Calculated properties

formula & space group & case & functional & remark & calculated minimum direct energy gap [eV] & expt. \\
\hline
SnZrPbBaO$_6$ & Pmm2 & - & PBEsol & - & 3.081 & - \\
BaCl$_2$ (barium dichloride) & Pnma & with the lattice vectors of BaBr$_2$ & PBE & - & 4.803 & - \\
potassium zinc phosphide K$_4$ZnP$_2$ & R-3m & - & HSE06@PBE & - & 1.764 & - \\
BaSrZr2O6 & Fm-3m & - & HSE06@PBE & - & 5.141 & - \\
cuprite (red copper oxide) & - & - & HSEsol & - & 2.048 & optical gap 2.0 eV (cuprite, cubic Pn-3m, single crystal, 300 K, Cu K-edge RIXS) \\
BiCdS$_2$Cl & Pnma & ε$_{biax}$ = -3% in the (100) plane & PBEsol & - & 2.065 & - \\
AlGaPSb & R3m & - & GW (G₀W₀@PBE) & - & 1.128 & - \\
chalcopyrite lithium gallium ditelluride & - & - & GW (G₀W₀@PBE) & - & 2.723 & band gap 2.41 eV \\
W3MoSe4Te4 & Pmm2 & -1% uniaxial strain along [001] & PBE0@PBE & - & 1.942 & - \\
NaCuSe & P4/nmm & - & r2SCAN & - & 0.556 & - \\
Se (elemental selenium) & P3$_1$21 & (0001) plane strained biaxially by +2%, remaining dimensions unchanged & vdW-DF2 & - & 0.803 & unstrained Se (P3221): smallest direct gap 1.95 eV (at an unstated temperature) \\
AlBN2 & Pmc21 & - & GW (G₀W₀@PBE) & - & 6.218 & - \\
ZnSiO$_3$ (zinc metasilicate) & R32 & ε$_{biax}$ = -1% in the (0001) plane & HSE06@PBE & - & 5.836 & - \\
HfSiC$_2$ & P3m1 & - & GW (G₀W₀@PBE) & - & 1.774 & - \\
BiTeF & P6$_3$mc & - & GW (G₀W₀@PBE) & - & 1.870 & - \\
zinc blende hafnium(IV) carbide & - & - & r2SCAN & - & 0.572 & - \\
PbSrTi2O6 & Pmm2 & - & PBE & - & 2.912 & - \\
SnZn$_2$GeO$_6$ & R3 & at p = 12 GPa & LDA & - & 1.991 & - \\
titanium tin sulfide Ti$_3$SnS$_8$ & - & two-dimensional structure & GFN1-xTB (tight binding) & doubtful: the gap is so narrow that the bands may be crossed or inverted & 0.099 & - \\
SnSiO$_4$ & P2 & ε_[100] = +3%, uniaxial & HSE06@PBE & - & 3.894 & - \\
yttrium gallium arsenide YGaAs$_2$ & P3m1 & at p = 4 GPa & SCAN & - & 0.850 & - \\
cadmium indium tin oxide Cd$_3$In$_2$SnO$_8$ & Cm & ε$_{biax}$ = +1.6% in the (010) plane & HSEsol & - & 1.574 & - \\
GeBi3SbS7 & P3m1 & - & rVV10 & - & 0.495 & - \\
WSeTe & P-6m2 & +0.75% biaxial strain in the (0001) plane & r2SCAN+D3(BJ) & - & 0.521 & - \\